Ru3Pt (Pm-3m) / DFT-r2SCAN / transverse speed of sound in a polycrystal: 3.684 km/s / elastic Debye temperature: 505.2 K
Y2GaSi (Pm) / DFT (LDA) / volume: 21.4 Å³ per atom
orthorhombic CsSnBr3 (Pnma) / r2SCAN+D3(BJ) (remark: doubtful: it includes the strain energy of another functional's geometry) / formation energy: -1.54 eV per atom
TaTi5C6 (P-3m1) / PET-OMat-S (machine-learned potential) / formation energy: -0.86 eV per atom
Ta3W (P2/m) / DFT-r2SCAN / calculated band gap: 0.00 eV
Pb6CdS7 (I4/mmm) / PET-OMAD-S (machine-learned potential) / bulk modulus: 50 GPa
Ta2Ru3VN6 (P-6m2) / PET-OMat-S (machine-learned potential) / volume: 10.4 Å³ per atom
B2AsSb (P-4m2) / DFT-PBEsol / shear modulus (Hill average): 101.6 GPa / Young's modulus (Hill average): 237.8 GPa / elastic constant C11: 266.8 GPa / elastic constant C12: 23.71 GPa / elastic constant C13: 67.44 GPa
TiV2S4Se2 (P-3m1) / DFT (LDA) (remark: doubtful: it includes the strain energy of another functional's geometry) / formation energy: -1.03 eV per atom
TiTaAu (P4/nmm) / rev-vdW-DF2 / formation energy: -0.31 eV per atom
OsGaIn (I4mm) / DFT-PBEsol (remark: without LO-TO splitting) / highest zone-center phonon: 230 cm⁻¹
PdPtSe2 (Pmmm) / DFT-HSE06 (remark: doubtful: it includes the strain energy of another functional's geometry) / formation energy: -0.52 eV per atom
Sn5Ge4Si (Imm2), external pressure of 6 GPa / DFT-HSE06 / volume: 26.0 Å³ per atom
Cs2CaS2 (Ibam) / DFT-PBEsol / bulk modulus: 20 GPa
TiMoSi2 (Pmm2) / DFT (LDA) / density of states within about 0.2 eV of the Fermi level: 0.468 states/eV per atom / mean Fermi velocity: 5.184 10⁵ m/s
KAuSe2 (P4/mbm) / PET-MAD-S 1.6 (machine-learned potential) (remark: without LO-TO splitting) / highest zone-center phonon: 225 cm⁻¹; vs expt.: highest zone-centre phonon 231 cm⁻¹ (far-infrared absorption)
Na4GaICl4 (C2/m) / PET-MAD-S 1.6 (machine-learned potential) / transverse speed of sound in a polycrystal: 2.097 km/s / elastic Debye temperature: 236.1 K
Mn3Pb (P4mm), using the Mn3Sn cell parameters / DFT-PBEsol / magnetic moment: 0.00 μB per atom
Ti3Cu2 (I4/mmm), external pressure of 8 GPa / PET-OMAD-S (machine-learned potential) / lowest optical phonon at the zone centre (negative if imaginary): 160.0 cm⁻¹
HfAl2Mn3 (P4/mmm), +3.6% shear deformation between [100] and [001] / DFT-r2SCAN (remark: without LO-TO splitting) / highest zone-center phonon: 311 cm⁻¹
kesterite Ag2ZnSiS4 / PET-OMAD-S (machine-learned potential) / lowest optical phonon at the zone centre (negative if imaginary): 36.55 cm⁻¹
Ni3S (Cmcm), +3% biaxial strain in the (001) plane / PBEsol+DMFT / largest lasting moment of a d shell in the paramagnet: 0.249 μB / largest instantaneous moment of a d shell: 1.009 μB / mass enhancement of the quasiparticles: 1.908
Sr2Sc2O5 (C2/m), external pressure of 2.5 GPa / DFT-r2SCAN / lowest optical phonon at the zone centre (negative if imaginary): 118.9 cm⁻¹ / mean electronic relative permittivity: 3.942 / long-wavelength refractive index (mean over directions): 1.986
RbNbSe3 (Cmc2_1), biaxially strained by +2% in the (001) plane / DFT-r2SCAN / volume: 30.8 Å³ per atom
anti-ReO3-type Na3N / SCAN (remark: doubtful: it includes the strain energy of another functional's geometry) / formation energy: 0.20 eV per atom
Pt3SiGe (Cmcm) / DFT-r2SCAN / volume: 15.6 Å³ per atom
Y3Au2 (Cmmm) / DFT-r2SCAN / density of states within about 0.2 eV of the Fermi level: 1.006 states/eV per atom / Drude plasma energy (mean over directions): 3.107 eV / resistivity times mean free path, ρλ (mean over directions): 18.40 10⁻¹⁶ Ω m²
Ba2La2O2S3 (C2/m) / vdW-DF / calculated smallest direct gap: 2.400 eV
wurtzite HgS / TM (remark: doubtful: it includes the strain energy of another functional's geometry) / energy relative to the zinc blende structure: -0.20 meV/atom
NaO2Cl (C2/c), +1% uniaxial strain along [001], other dimensions held / AK13 / mean electronic relative permittivity: 2.216 / long-wavelength refractive index (mean over directions): 1.488
ZnAl2Te4 (I-4) / PET-MAD-S 1.6 (machine-learned potential) / volume: 31.0 Å³ per atom
Cd3Zn2Te5 (Imm2) / r2SCAN+D3(BJ)-ATM / electron effective mass: 0.10 electron masses